DFT results

PET-MAD-S 1.6 (machine-learned potential) gives HfAlC2 in #123 (+2.4% [001] uniaxial strain, lateral dimensions fixed) (remark: without LO-TO splitting) a highest Γ-point phonon frequency of 647 cm^-1.
PBEsol+SOC gives MoVP in #189 (fixed NbVP cell) a computed band gap of 0.00 eV.
r²SCAN+SOC gives FrYSe2 in #166 (uniaxial [11-20] strain of +1.6%) a computed smallest direct gap of 2.545 eV.
HSE06 gives In2Al2NP3 in #156 an average volume per atom of 20.4 A^3/atom.
GGA-PBEsol gives ordered In0.5Ga0.5 in #187 an average volume per atom of 22.1 A^3/atom.
GGA-PBEsol predicts that LiAlSn2O6 in #146 has a total (electronic + ionic) dielectric constant of 12.1.
r²SCAN gives SrAg in #166 a density of states within about 0.2 eV of the Fermi energy of 0.564 states/eV per atom and an average vF of 5.580 10⁵ m/s.
PET-OMAD-S (machine-learned potential) gives hexagonal close-packed ruthenium metal (remark: without LO-TO splitting) a highest Γ-point phonon frequency of 254 cm^-1.
GGA-PBEsol gives TaWSi2C4 in P3m1 an average volume per atom of 11.7 A^3/atom.
mBEEF predicts that In4BAsP2Sb2 in Cm (remark: doubtful: it includes the strain energy of another functional's geometry) has a ΔEf of -0.10 eV/atom.
optB88-vdW gives RaSrSe2 in R-3m an average volume per atom of 35.0 A^3/atom.
HSE06 gives CsRbS in #131 a computed smallest direct gap of 2.821 eV.
MACE-MPA-0 (machine-learned potential) predicts that Ba2SrAs2 in P-3m1 has a bulk modulus B0 of 26 GPa.
PET-OMAD-S (machine-learned potential) gives CsRb4ICl4 in #44 a Voigt–Reuss–Hill shear modulus of 6.75 GPa, an isotropic Young's modulus in the Voigt–Reuss–Hill (VRH) scheme of 17.43 GPa, a highest zone-center phonon frequency of the computed cell of 143.8 cm^-1, a CsRb4I5–CsRb4Cl5 mixing energy (Immm endmembers as reference) of 14.40 meV/atom, a ν (Hill average) of 0.291 and a longitudinal wave velocity of the polycrystalline aggregate of 2.687 km s⁻¹.
Experiment gives CdGeAs2 (I-42d) a highest zone-centre phonon of 274 cm⁻¹ (at room temperature, by Raman scattering, on a slice of an ingot). PET-OMAD-S (machine-learned potential) gives chalcopyrite cadmium germanium diarsenide in #122 (+1.2% [001]/[110] shear strain) (remark: without LO-TO splitting) a highest Γ-point phonon frequency of 257 cm^-1.
GGA-PBEsol predicts that BaMgSe2 in #160 has an average volume per atom of 26.8 A^3/atom.
HSE06 predicts that CsRbV2N4 in #216 (uniaxial [110] strain of +1%) has an average volume per atom of 17.5 A^3/atom.
MACE-MPA-0 (machine-learned potential) predicts that Ca5VO6 in #12 (uniaxial [010] strain of -1%) (remark: not the ground state) has a strain energy Es of 0.762 meV/atom and a uniaxial stress σ (positive in tension) of -1.808 GPa.
r²SCAN gives Fe6Ga3AlV2 in Immm (remark: doubtful) a ΔEf of -0.09 eV/atom.
Experiment gives Ca2Ta2O7 (Fd-3m) at ambient pressure a volume of 12.67 Å³/atom (diffraction). LAK predicts that pyrochlore calcium pyrotantalate (at a pressure of 7.5 GPa) has an average volume per atom of 12.6 A^3/atom.
GGA-PBEsol predicts that SrLuAgSe3 in #63 has an electron band mass of 0.63 m_e.
r²SCAN gives InGa2Al2As5 in #119 (uniaxial [110] strain of -3%) a lowest optical-branch frequency at the BZ center (negative for an imaginary mode) of 51.95 cm^-1.
PET-OMAD-S (machine-learned potential) predicts that TiCuRhGa in F-43m (remark: without LO-TO splitting) has a highest Γ-point phonon frequency of 238 cm^-1.
DD-PBE0+SOC predicts that Rb4AuBr3 in #65 has a computed band gap of 5.08 eV.
HSE06 gives Cu3Sn in P63/mmc (+1% biaxial strain in the (0001) plane) (remark: without LO-TO splitting) a highest Γ-point phonon frequency of 203 cm^-1.
GGA-PBEsol gives LiBeP in #129 (uniaxial [001] strain of -0.75%) an electron band mass of 0.32 m_e.
PET-MAD-S 1.6 (machine-learned potential) predicts that Sr2SbSnAs in P21/m has a lowest optical-branch frequency at the BZ center (negative for an imaginary mode) of 42.08 cm^-1, a κl,avg (300 K) of 1.477 W/mK and a directionally averaged lattice thermal conductivity at 300 K without isotope scattering of 1.481 W/mK.
r²SCAN+SOC predicts that CoAlGe in #129 ((110) plane strained biaxially by -1%) has a net magnetization of 0.19 μB/atom.
TASK predicts that BaCaIn2AsP in #12 has a hole conductivity effective mass (directional harmonic mean) of 0.640 m_e.
PBE0 gives K2SeCl4 in #139 an average volume per atom of 31.2 A^3/atom.
GGA-PBEsol predicts that Cd2Sc3InO8 in #166 ((0001) plane strained biaxially by -3.6%) has an average volume per atom of 12.5 A^3/atom.
rVV10 predicts that YSeF (yttrium selenide fluoride) in #187 has a highest zone-center phonon frequency of the computed cell of 351.2 cm^-1.